When Ca7N10 in C2/m is calculated with r²SCAN, the average volume per atom is 14.1 Å^3/atom.
We ran PBE on Rh2Ir3Si3 in Pbam (no spin) and found that its average volume per atom is 13.7 Å^3/atom.
When LiCaN2 in P63/mmc is calculated with PBE, the average volume per atom is 11.6 Å^3/atom.
When K4CrSe2Cl3 in R-3m is calculated with r²SCAN, the average volume per atom is 27.1 Å^3/atom.
When BiCuF6 in R-3 is calculated with r²SCAN, the average volume per atom is 14.3 Å^3/atom.
When Rb2NiPdF6 in R-3m is calculated with r2SCAN+U, the average volume per atom is 14.6 Å^3/atom.
When YbLu2F8 in Cm is calculated with r²SCAN, the average volume per atom is 12.4 Å^3/atom.
When S2O7I6Cl4 in P1 is calculated with r2SCAN+D4, the average volume per atom is 27.6 Å^3/atom.
We ran r²SCAN on ThIr3Si2 in P6/mmm and found that its average volume per atom is 16.5 Å^3/atom.
When CuCo2O4 in I4_1/amd is calculated with r2SCAN+U, the average volume per atom is 9.2 Å^3/atom.
We ran r2SCAN+rVV10 on PbCr2S4 in P2/m and found that its average volume per atom is 20.8 Å^3/atom.
When Sc2Rh5B2 in Pbam is calculated with r²SCAN, the average volume per atom is 13.9 Å^3/atom.
When Ca3Ni7B2 in R-3m is calculated with r²SCAN, the average volume per atom is 13.2 Å^3/atom. In the lab, it shows a volume of 13.71 Å³/atom (diffraction).
We ran r²SCAN on SmMnB2 in Pnma (spin-paired calculation) and found that its average volume per atom is 12.0 Å^3/atom.
We ran r2SCAN+rVV10 on Tl4HgTe3 in Ibam and found that its average volume per atom is 32.4 Å^3/atom.
We ran PBE on Pb2HfO4 in P2_1/c and found that its average volume per atom is 19.5 Å^3/atom.
We ran r²SCAN on TaO in Pm-3m and found that its average volume per atom is 12.4 Å^3/atom. Experimentally, TaO (Fm-3m) has a volume of 10.81 Å³/atom (diffraction).
When Cr4Be3 in P6/mmm is calculated with PBE, the average volume per atom is 9.9 Å^3/atom.
When Cs4Au3F13 in I-4m2 is calculated with r²SCAN, the average volume per atom is 24.3 Å^3/atom.
When CdSiTe3 in C2/m is calculated with r2SCAN+rVV10, the average volume per atom is 34.3 Å^3/atom.
When CsFeF3 in C2/m is calculated with r2SCAN+U, the average volume per atom is 16.7 Å^3/atom. Experimentally, CsFeF3 (P63/mmc) has a volume of 16.31 Å³/atom (diffraction).
When MgS in R3m is calculated with r²SCAN, the average volume per atom is 19.6 Å^3/atom. When MgS (Fm-3m) is measured, the volume is 17.61 Å³/atom (diffraction).
We ran HSE06 on Li2GaBSe4 in I-4 and found that its average volume per atom is 20.7 Å^3/atom.
We ran r2SCAN+rVV10 on Cs3AuPb2Ge2 in Pmmn and found that its average volume per atom is 40.2 Å^3/atom.
When Cs3CrO4F in I4/mcm is calculated with r²SCAN, the average volume per atom is 21.9 Å^3/atom.
When scheelite-type NaTcO4 is calculated with r²SCAN, the average volume per atom is 13.7 Å^3/atom.
We ran r2SCAN+rVV10 on Sn2TaO2F5 in P-1 and found that its average volume per atom is 15.7 Å^3/atom.
We ran r²SCAN on Li2GdPb6 in F-43m and found that its average volume per atom is 27.9 Å^3/atom.
We ran r²SCAN on BaAuSb2 in P2_1/m and found that its average volume per atom is 31.6 Å^3/atom.
When K5Th2F13 in C2/m is calculated with r²SCAN, the average volume per atom is 19.3 Å^3/atom.
When BaZn2Bi2 in P4/nmm is calculated with r²SCAN, the average volume per atom is 28.8 Å^3/atom.
When CdNi4Mn7F24 in Cmm2 is calculated with r2SCAN+U, the average volume per atom is 12.7 Å^3/atom.